{"formula": "K₂GeTe₄", "sg": "P2₁/c, No. 14", "xc": "r²SCAN+rVV10", "calculated band gap [eV]": 1.27}
{"formula": "Cs₂PdTeS", "sg": "Imm2, No. 44", "xc": "HSE", "calculated band gap [eV]": 1.88}
{"formula": "NaSr₂AcTe₄", "sg": "P2/m, No. 10", "xc": "r²SCAN+rVV10", "calculated band gap [eV]": 1.49}
{"formula": "Sc₂HfC₂", "sg": "R3̄m, No. 166", "xc": "r²SCAN", "calculated band gap [eV]": 0.00}
{"formula": "CuIn₅Te₈", "sg": "P4̄2m, No. 111", "xc": "HSE", "calculated band gap [eV]": 1.09, "lab value": "CuIn5Te8 (alloy, I-42m): band gap 0.94 eV (UV-vis absorption)"}
{"formula": "Lu₂CBr₂", "sg": "P3̄m1, No. 164", "xc": "HSE", "calculated band gap [eV]": 1.57}
{"formula": "Sc₃AgZn₈", "sg": "P3m1, No. 156", "xc": "r²SCAN", "calculated band gap [eV]": 0.00}
{"formula": "Zr₂Pd₃Cu₂", "sg": "C2/m, No. 12", "xc": "r²SCAN", "calculated band gap [eV]": 0.00}